First-principles data

| Crystal | Symmetry | System | Method | Theoretical E_g [eV] | measured |
|---|---|---|---|---|---|
| Au4 In7 Sb1 | Amm2 | at 3 GPa | DFT-PBEsol | 0.00 | - |
| Ga1 Ge2 Sc1 Te5 | P3m1 | +1% biaxial strain in the (0001) plane | DFT-r2SCAN | 0.00 | - |
| Mg4VN4 | P-43m | -2.4% biaxial strain in the (110) plane | LAK | 0.00 | - |
| rocksalt InAs | - | - | HSEsol | 0.00 | InAs (F-43m): band gap 0.36 eV |
| Ga2InN3 | P-3m1 | on the lattice of Sc2InN3 | AM05 | 0.00 | - |
| Mo1 Te2 | - | sheet, +6% uniaxial strain along a shortest lattice vector | DFT-r2SCAN | 0.00 | - |
| CdSn5S6 | Cmm2 | - | DFT-HSE06 | 0.57 | - |
| ordered AgCl0.5Br0.5 | Imma | - | DFT-PBE | 0.65 | - |
| CdAl2Se2Te2 | C2 | - | HSE06@PBE | 2.33 | - |
| ordered Ge0.5Si0.5O2 | Cmmm | - | RPBE+U | 2.52 | - |
| C1 N1 Ta1 Ti1 | P4/mmm | +5.4% shear strain between [001] and [100] | DFT-PBEsol | 0.00 | - |
| O8 Si3 Zr1 | P2/m | - | LDA (VWN) | 1.22 | - |